Na<sub>2</sub>Si<sub>2</sub>S<sub>5</sub> [No. 63] / r2SCAN+rVV10 / atomic volume 22.8 Å³ per atom; vs experiment: volume = 23.18 Å³/atom (diffraction)
WMn<sub>2</sub> [No. 194] / r²SCAN / bulk elastic modulus 158 GPa
hexagonal Laves phase ScOs<sub>2</sub> / r²SCAN / magnetization M 0.00 μ_B/atom
V2MoN3 [P-62m], (21-31) surface / r²SCAN / surface energy γ 2.95 J/m^2
Ca<sub>2</sub>ZnAs<sub>2</sub> [No. 36] / Boltzmann equation in r2SCAN / proportion of κ<sub>L</sub> due to wave-like phonon tunnelling at 300 K (Boltzmann equation, r2SCAN) 7.42 % / max-to-min anisotropy ratio of the phonon thermal conductivity at 300 K from r²SCAN BTE calculations 2.14 / worst-direction phonon thermal conductivity k<sub>ph</sub> at 300 K (Boltzmann transport, r2SCAN) 1.60 W/(m K) / average phonon linewidth-to-frequency ratio at 300 K from the Boltzmann transport equation with r2SCAN 1.72 % / r²SCAN-calculated mean κ<sub>ph</sub> at 300 K 2.5 W/(m K)
Ba<sub>3</sub>NbO<sub>6</sub> [No. 1] / r²SCAN / piezoelectric charge coefficient d<sub>33</sub> along the direction of its maximum 13.9 pC/N / maximum longitudinal piezoelectric stress coefficient 1.04 C/m2 / largest thin-film transverse piezoelectric coefficient e31,f 0.85 C/m2 / hydrostatic charge constant (d<sub>h</sub>) 4.5 pC/N / max. piezoelectric shear coefficient d<sub>shear</sub> 37.2 pC/N
Sc<sub>2</sub>SiBSe [No. 194], (10-13) surface / r²SCAN / WF 4.08 eV
Sm<sub>3</sub>O<sub>4</sub>F [No. 166] / r²SCAN / atomic volume 14.5 Å³ per atom
SrPt [No. 194] / r2SCAN with spin-orbit coupling / signed inversion gap at the r2SCAN level (positive if normal, negative if inverted) -1.64 eV
NbRuB [No. 51] / r²SCAN / modulus of rigidity (G) 146 GPa / E-modulus 374 GPa
trirutile LiFe<sub>2</sub>F<sub>6</sub> [No. 102] / r2SCAN+U / bulk elastic modulus 80 GPa
ordered RuIn<sub>0.5</sub>Ga<sub>2</sub>Al<sub>0.5</sub> [No. 58] / r²SCAN / formation energy per atom -0.35 eV/atom
ordered Mg<sub>0.5</sub>Cd<sub>0.5</sub>B<sub>12</sub>C<sub>2</sub> [No. 44] / r²SCAN / formation energy per atom -0.10 eV/atom
rock-salt PbTe [Fm-3m] / r2SCAN+rVV10 / wavenumber of the softest optical phonon 32 cm⁻¹ / highest optical phonon frequency for q → 0 including the nonanalytic term 118 cm⁻¹
ordered Na<sub>1.5</sub>Li<sub>14.5</sub>Cu<sub>5</sub>Al<sub>11</sub> [No. 217] / r²SCAN / width of the transparency window above the lowest plasmon 0.00 eV / energy width of the hyperbolic regime 0.00 eV / C* (CIE L*C*h) 34 / CIELAB lightness 62 / CIE a* 27 / b* value -21
Eu<sub>3</sub>Ag<sub>2</sub>In<sub>9</sub> [No. 71] / r2SCAN, Reuss's bound at 300 K / B<sub>R</sub> (300 K, r2SCAN) 45.4 GPa
Sb2As [P-3m1], (10-10) surface / r2SCAN+rVV10 / WF 4.56 eV
ilmenite-type TiSnO<sub>3</sub> [No. 148] / HSE06+D3 (remark: with a line 92% as strong at 415 cm⁻¹) / wavenumber of the most intense infrared band calculated with HSE06 268 cm⁻¹
Hf<sub>2</sub>(BO<sub>4</sub>)(PO<sub>4</sub>) [No. 119], temperature: 300, grain: 20, mass of: B, mass: 31.0 / Boltzmann equation in r2SCAN, with B's mass set to 31 / wave-like tunneling fraction of the lattice thermal conductivity at 300 K from the Boltzmann transport equation in r2SCAN with the mass of one element altered 2.00 % / 4-phonon to total scattering rate ratio τ<sub>4ph</sub>⁻¹/τ<sub>tot</sub>⁻¹ for heat-carrying modes with one element's mass rescaled (phonon BTE, r2SCAN, 300 K) 3.0 % / κ-weighted median phonon MFP at 300 K with mass substitution on one element (Boltzmann transport, r2SCAN meta-GGA) 90.3 nm / lattice thermal conductivity along the a axis at 300 K from the Boltzmann transport equation in r2SCAN with the atomic mass of one element changed 15.97 W/(m K) / r2SCAN lattice thermal conductivity κ<sub>lat</sub> in the b direction at 300 K from the Boltzmann transport equation with one element's mass altered 15.97 W/(m K) / κ<sub>L</sub> along c at 300 K (r2SCAN BTE, mass of one atomic species changed) 18.23 W/(m K)
ordered NiW<sub>0.5</sub>Mo<sub>0.5</sub>Se<sub>2</sub>Cl<sub>2</sub> [No. 187] / r2SCAN+rVV10 / bulk elastic modulus 41 GPa
Pb<sub>2</sub>Se<sub>5</sub> [No. 5], (201) surface / r2SCAN+rVV10 / surface energy γ 0.31 J/m^2
Er5Hg2Te2 [Cmce] / r2SCAN+rVV10 / atomic volume 26.6 Å³ per atom
Fe2CoPt [P4/mmm], (101) surface / r²SCAN / surface energy γ 2.24 J/m^2
Be<sub>2</sub>GeO<sub>4</sub> [No. 122], temperature: 300 / Boltzmann equation in r2SCAN / r²SCAN-calculated mean κ<sub>ph</sub> at 300 K 49.2 W/(m K) / worst-direction phonon thermal conductivity k<sub>ph</sub> at 300 K (Boltzmann transport, r2SCAN) 48.53 W/(m K) / max-to-min anisotropy ratio of the phonon thermal conductivity at 300 K from r²SCAN BTE calculations 1.02 / average phonon linewidth-to-frequency ratio at 300 K from the Boltzmann transport equation with r2SCAN 0.40 % / proportion of κ<sub>L</sub> due to wave-like phonon tunnelling at 300 K (Boltzmann equation, r2SCAN) 1.00 %